First-principles data

Cs<sub>5</sub>CuO<sub>2</sub>Te in P4/mmm
functional: PBEsol+U
volume: 36.3 Å³/atom

Y<sub>4</sub>AsBiSb<sub>2</sub> in Cmmm
functional: r2SCAN+SOC
volume: 28.9 Å³/atom

BaCrF<sub>6</sub> in R-3m, at 4 gigapascals
functional: GGA-PBEsol
volume: 12.9 Å³/atom
experimental value: BaCrF6 (R-3m) at ambient pressure: volume = 13.83 Å³/atom (diffraction)

TiTaRu2 in Cmcm
functional: HSE
volume: 14.9 Å³/atom

MoRh<sub>2</sub>Cu in I4/mmm
functional: HSE
volume: 13.5 Å³/atom

GaAlS<sub>2</sub>Se in Cm, under biaxial strain of -0.5% in the (100) plane
functional: GGA-PBEsol
volume: 22.2 Å³/atom

Li<sub>6</sub>Cl<sub>2</sub>IBr<sub>3</sub> in P1
functional: r²SCAN
volume: 24.6 Å³/atom

GeS2 in I4/mcm
functional: r2SCAN0
volume: 19.1 Å³/atom
experimental value: GeS2 (I-42d): volume = 22.88 Å³/atom (diffraction)